Computed values

HSE06 run on Mg₂LaTaO₆ (magnesium lanthanum tantalum oxide) (No. 148) finished: atomic volume = 12.8 Å3/atom
AM05 run on CdAl₂C (cadmium aluminum carbide) (No. 194) finished: atomic volume = 14.3 Å3/atom
PET-MAD-S 1.6 (machine-learned potential) run on intermetallic AgPd₂Zn (No. 123), started as P4/mmm finished: atomic volume = 15.0 Å3/atom
r2SCAN run on intermetallic PdZn₂ (No. 12) finished: atomic volume = 14.0 Å3/atom
r2SCAN+rVV10 run on CN₃Nb₄Ru₄ (No. 2) finished: atomic volume = 12.0 Å3/atom
r2SCAN+D3(BJ) run on intermetallic Nb₁₆CuPt (No. 65), +2.4% biaxial strain in the (010) plane finished: atomic volume = 17.5 Å3/atom
PET-OMat-S (machine-learned potential) run on As₂Ga₃N (No. 156) finished: atomic volume = 19.6 Å3/atom
rev-vdW-DF2 run on intermetallic Sc₂RuIr (No. 225) finished: atomic volume = 16.3 Å3/atom
PBEsol run on Mn3Ni2Cu (P3m1) finished: atomic volume = 10.5 Å3/atom
PET-OMat-S (machine-learned potential) run on MgCuAgI4 (Ama2) finished: atomic volume = 36.4 Å3/atom
LAK run on chalcopyrite AISe (No. 122) finished: atomic volume = 29.8 Å3/atom; vs observed: volume 27.00 Å³/atom (diffraction)
r2SCAN+rVV10 run on Cs3SO4H (P-43m), +2% uniaxial strain along [111] finished: atomic volume = 23.2 Å3/atom
rev-vdW-DF2 run on SO₃ (sulfuric anhydride) (No. 14), -1% uniaxial strain along [001] finished: atomic volume = 13.0 Å3/atom; vs observed: unstrained SO3 (P21/c): volume 13.78 Å³/atom (diffraction)
MS-PBEl run on Pd₂S₃ (palladium sulfide) (No. 148) finished: atomic volume = 18.8 Å3/atom
PBEsol run on intermetallic ScTiCu₄ (No. 123) finished: atomic volume = 13.8 Å3/atom
PBEsol run on NaLaPb₂O₆ (sodium lanthanum lead oxide) (No. 123) finished: atomic volume = 14.9 Å3/atom